[LDA] Ta3MoW4 (space group No. 123): mean atomic volume = 16.0 Å^3/atom
[r2SCAN] TiZr5C3 (space group R3): mean atomic volume = 16.8 Å^3/atom
[LDA] ordered Cd0.4Zn0.6S0.8Te0.2 (space group No. 160): mean atomic volume = 22.4 Å^3/atom
[rev-vdW-DF2] Ga2Al2N3P (space group No. 156), under biaxial strain of +0.8% in the (0001) plane: mean atomic volume = 13.1 Å^3/atom
[SCAN] Cs2AgGaCl6 (space group No. 225): mean atomic volume = 26.8 Å^3/atom
[HSE06] V2MoTi (space group No. 71): mean atomic volume = 14.4 Å^3/atom
[PBEsol] V2MoCu (space group No. 225): mean atomic volume = 13.2 Å^3/atom
[r2SCAN+rVV10] In3Ga3P4Sb2 (space group No. 156): mean atomic volume = 25.5 Å^3/atom
[r2SCAN] MgAuAl (space group No. 63): mean atomic volume = 18.0 Å^3/atom
[PBE0] Ca2NiN2 (space group No. 139): mean atomic volume = 15.4 Å^3/atom [experimental value: volume = 15.56 Å³/atom (297 K, diffraction)]
[PET-OMat-S (machine-learned potential)] Ag3RbS2 (space group No. 115), under 0.5 GPa: mean atomic volume = 24.2 Å^3/atom [experimental value: Ag3RbS2 (C2/m) at ambient pressure: volume = 23.08 Å³/atom (diffraction)]
[r2SCAN+SOC] Pd3In (space group No. 221), under biaxial strain of -1.5% in the (111) plane: mean atomic volume = 15.7 Å^3/atom